1. WMo₃Se₂S₆ in P3m1: HSE06+D3 calculated least direct gap 1.27 eV, calculated band gap with spin-orbit coupling 1.02 eV, density 6.62 g/cm³, energy above competing phases 27 meV/atom
2. Ge₂N₂Te in Cmc2₁: DFT (r2SCAN) calculated least direct gap 1.47 eV
3. Cd₂AsI in Pbam: HSE06+D3 calculated least direct gap 1.74 eV, calculated band gap with spin-orbit coupling 1.57 eV, density 5.83 g/cm³, energy above competing phases 15 meV/atom
4. (OF₂)(PF₅) in Pmn2₁: hybrid DFT (HSE06) calculated least direct gap 5.79 eV
5. BaCu₁₄O₈ in C2/c: r2SCAN+U calculated least direct gap 1.29 eV, calculated band gap with spin-orbit coupling 1.28 eV
6. ZnAlNOF₆ in C2/m: hybrid DFT (HSE06) calculated least direct gap 3.85 eV
7. ZrGeO₄ in I4₁/a: hybrid DFT (HSE06) calculated least direct gap 5.98 eV, calculated band gap with spin-orbit coupling 5.82 eV, density 6.07 g/cm³, energy above competing phases -15 meV/atom
8. InSb in Pbam: hybrid DFT (HSE06) calculated least direct gap 0.45 eV [experiment: InSb (zincblende, F-43m): band gap 0.18 eV (298 K)]
9. Tl₆PbBr₈ in R3̄: hybrid DFT (HSE06) calculated least direct gap 3.66 eV
10. SrIrO₃ in Cmcm: hybrid DFT (HSE06) calculated least direct gap 0.76 eV
11. ZnThN₂ in Pnma: hybrid DFT (HSE06) calculated least direct gap 3.18 eV, density 8.94 g/cm³, energy above competing phases -37 meV/atom
12. 2H-WTe₂: r2SCAN+rVV10 calculated least direct gap 1.08 eV
13. BaSrB₁₂O₈N₈ in C2: hybrid DFT (HSE06) calculated least direct gap 6.07 eV, density 2.90 g/cm³, energy above competing phases 20 meV/atom
14. Be₆Al₆C₃Se₅S₄ in P4̄m2: hybrid DFT (HSE06) calculated least direct gap 2.71 eV
15. CdZn₃(CN₂)₄ in C2: hybrid DFT (HSE06) calculated least direct gap 4.07 eV
16. GaAl3O6 in Pna21: hybrid DFT (HSE06) calculated least direct gap 5.93 eV, calculated band gap with spin-orbit coupling 5.93 eV, density 4.46 g/cm³, energy above competing phases 20 meV/atom [experiment: GaAl3O6 (alloy, R-3c): band gap 7.88 eV (film, XPS energy-loss onset)]